Computed values

- PdCaSiN in No. 129: PBEsol+DMFT largest lasting magnetic moment of any d shell in the paramagnetic regime 0.013 μB, max. instantaneous d moment 0.667 μB, quasiparticle mass enhancement 1.004
- HfGeO4 in Pmmm: PET-OMAD-S (machine-learned potential) incompressibility 210 GPa; vs lab value: HfGeO4 (I41/a): bulk modulus 242 GPa (high-pressure angle-dispersive powder X-ray diffraction)